Crystal & Symmetry & Case & Method & Result & experiment \\
\hline
AuAgTe4 & P2/c & Br substituting for Te (3-fold site), 1 in 16 & PBEsol & lattice constant a 8.821 Å; lattice constant b 4.310 Å; lattice constant c 10.17 Å; mean distance from the doped site to its 3 nearest neighbours 2.857 Å; change in volume per atom -0.039 % & - \\
Sn2S2SeTe & P3m1, No. 156 & - & PBE+D3(BJ) & lattice constant a 3.800 Å; lattice constant c 24.12 Å & - \\
Hf2ZrSe6 & C2/m & - & PBE+D3(BJ) & lattice constant a 13.74 Å; lattice constant b 3.729 Å; lattice constant c 8.858 Å; density 6.997 g/cm³; mean distance to the nearest neighbour 2.670 Å; β of the conventional cell 105.3 ° & - \\
RuIr3O8 & Cmmm & Ta substituting for Ir (site 1 of 2), 1 in 6 & r2SCAN & lattice constant a 6.458 Å; lattice constant b 6.408 Å; lattice constant c 6.296 Å; mean distance from the doped site to its 6 nearest neighbours 1.981 Å; change in volume per atom 1.676 % & - \\
AlScYN3 & P3m1, No. 156 & Se(N) center (next to 3 Sc and 3 Y), doped with 3.7% selenium & PBE & lattice constant a 3.231 Å; lattice constant c 7.861 Å; mean distance from the doped site to its 6 nearest neighbours 2.540 Å; change in volume per atom 2.538 % & - \\
rock-salt SnSe & Fm-3m & - & rev-vdW-DF2 & lattice constant a 6.017 Å; density 6.029 g/cm³; mean distance to the nearest neighbour 3.008 Å; mean distance from Sn to its 6 nearest neighbours 3.008 Å & a = 6.02 Å (cF8); SnSe (orthorhombic, Pnma): density 6.18 g/cm³ \\
8H-ZnS & P63mc & P substituting for S (site 4 of 4), 12.5% P & r2SCAN & lattice constant a 3.785 Å; lattice constant c 25.23 Å; mean distance from the doped site to its 4 nearest neighbours 2.375 Å; change in volume per atom 0.059 % & - \\
MnZn4Se5 & R3m & - & r2SCAN & lattice constant a 4.034 Å; lattice constant c 49.60 Å; density 5.071 g/cm³; mean distance to the nearest neighbour 2.461 Å; shortest distance between two atoms 2.451 Å & Zn0.8Mn0.2Se (alloy, wurtzite, P63mc): density 5.0685 g/cm³ (X-ray density, X-ray diffraction) \\
tetradymite-type Sb2SeTe2 & - & - & PBE+D3(BJ) & lattice constant a 4.188 Å; lattice constant c 29.30 Å; density 6.465 g/cm³; mean distance to the nearest neighbour 2.987 Å; mean spacing of the layers 9.767 Å & a = 4.188, c = 29.937 Å (302 K, diffraction) \\
Fe2MoB4 & Immm, No. 71 & Re(Mo) center, substituted fraction x = 1/5 & PBEsol & lattice constant a 2.957 Å; lattice constant b 3.058 Å; lattice constant c 12.49 Å; mean distance from the doped site to its 12 nearest neighbours 2.368 Å; change in volume per atom -0.209 % & - \\
NiCu3 & Pm-3m, No. 221 & Mn(Cu) center, doped with 4.17% manganese & PBEsol & lattice constant a 3.542 Å; mean distance from the doped site to its 12 nearest neighbours 2.512 Å; change in volume per atom 0.482 % & - \\
MoSe2 & - & 2D form & r2SCAN & lattice constant a 3.321 Å; height between the outermost atoms 3.310 Å & - \\
Si4Ge3Sn & P3m1 & - & PBE & lattice constant a 4.024 Å; lattice constant c 13.31 Å & - \\
AlB2-type YB2 & P6/mmm & C substituting for B, 25% C & r2SCAN & lattice constant a 3.177 Å; lattice constant c 3.899 Å; mean distance from the doped site to its 3 nearest neighbours 1.834 Å; change in volume per atom -6.514 % & - \\
CaZrNb2O8 & C2 & - & PBE & lattice constant a 6.997 Å; lattice constant b 10.94 Å; lattice constant c 5.058 Å & - \\
SnCdLi2Ge2 & R3m, No. 160 & - & PBEsol & lattice constant a 4.451 Å; lattice constant c 21.80 Å; density 5.199 g/cm³; mean distance to the nearest neighbour 2.646 Å; shortest distance between two atoms 2.554 Å & - \\
Ir2CoAl & P-3m1 & Fe substituting for Co, 1 in 8 & PBE & lattice constant a 2.762 Å; lattice constant c 8.265 Å; mean distance from the doped site to its 12 nearest neighbours 2.695 Å; change in volume per atom 0.203 % & - \\
Al2AsSb & P3m1, No. 156 & - & PBE & lattice constant a 4.214 Å; lattice constant c 6.948 Å; density 3.894 g/cm³; mean distance to the nearest neighbour 2.543 Å; mean distance from As to its 4 nearest neighbours 2.535 Å & - \\
PtRhO4 & P3m1, No. 156 & F(O) center (site 2 of 4), substituted fraction x = 1/16 & PBE+D3(BJ) & lattice constant a 3.117 Å; lattice constant c 8.500 Å; mean distance from the doped site to its 3 nearest neighbours 2.216 Å; change in volume per atom 0.355 % & - \\
WTaS4 & Cm, No. 8 & - & PBE+D3(BJ) & lattice constant a 11.97 Å; lattice constant b 3.233 Å; lattice constant c 5.615 Å; density 7.628 g/cm³; mean distance to the nearest neighbour 2.423 Å; β of the conventional cell 99.04 ° & - \\
diamond-cubic Ge & - & - & PBE & lattice constant a 5.768 Å; density 5.028 g/cm³; mean distance to the nearest neighbour 2.498 Å; mean distance from Ge to its 4 nearest neighbours 2.498 Å & a = 5.65 Å (experimental reference value), density 5.33 g/cm³ (cubic, 298 K) \\
hexagonal GeO2 & - & B(Ge) center, substituted fraction x = 1/9 & PBEsol & lattice constant a 4.899 Å; lattice constant c 5.570 Å; mean distance from the doped site to its 4 nearest neighbours 1.474 Å; change in volume per atom -4.782 % & - \\
zinc-blende CdSe & - & - & PBEsol & lattice constant a 6.090 Å; density 5.628 g/cm³; mean distance to the nearest neighbour 2.637 Å; shortest distance between two atoms 2.637 Å & a = 6.05 Å (sphalerite, 298 K), density 5.655 g/cm³ (zincblende, 300 K) \\
Na2Te & Pnma, No. 62 & Se(Te) center, substituted fraction x = 1/8 & PBE & lattice constant a 7.901 Å; lattice constant b 4.777 Å; lattice constant c 9.319 Å; mean distance from the doped site to its 9 nearest neighbours 3.177 Å; change in volume per atom -2.150 % & - \\
TiP-type ZrAs & P63/mmc, No. 194 & P(As) center (site 1 of 2), doped with 6.25% phosphorus & PBE & lattice constant a 3.827 Å; lattice constant c 12.92 Å; mean distance from the doped site to its 6 nearest neighbours 2.579 Å; change in volume per atom -0.641 % & - \\
Zr3Ti2N5 & C2/m & - & PBE & lattice constant a 9.973 Å; lattice constant b 4.486 Å; lattice constant c 7.060 Å; density 6.513 g/cm³; mean distance to the nearest neighbour 2.187 Å; β of the conventional cell 134.8 ° & - \\
AlGa2PAs2 & P3m1, No. 156 & - & PBE & lattice constant a 4.006 Å; lattice constant c 9.803 Å; density 4.233 g/cm³; mean distance to the nearest neighbour 2.432 Å; shortest distance between two atoms 2.383 Å & - \\
CSi3 & P-4m2 & P substituting for Si (next to 2 C), 1 in 24 & PBEsol & lattice constant a 3.416 Å; lattice constant c 4.971 Å; mean distance from the doped site to its 2 nearest neighbours 1.929 Å; change in volume per atom -0.343 % & - \\
ε-W2C & - & N(C) center (site 1 of 2), substituted fraction x = 1/9 & PBE & lattice constant a 5.244 Å; lattice constant c 4.776 Å; mean distance from the doped site to its 6 nearest neighbours 2.107 Å; change in volume per atom -0.181 % & - \\
RhCd2 & P4/mmm & under -0.8% of biaxial strain in the (001) plane & PBEsol & lattice constant a 4.480 Å; lattice constant c 3.017 Å & - \\
InSc2N3 & P-3m1, No. 164 & O(N) center (site 4 of 4), doped with 4.17% oxygen & LDA & lattice constant a 3.183 Å; lattice constant c 15.53 Å; mean distance from the doped site to its 6 nearest neighbours 2.333 Å; change in volume per atom -0.106 % & - \\
Al2GaAsSb2 & P3m1, No. 156 & - & PBE & lattice constant a 4.288 Å; lattice constant c 10.50 Å; density 4.393 g/cm³; mean distance to the nearest neighbour 2.587 Å; shortest distance between two atoms 2.494 Å & - \\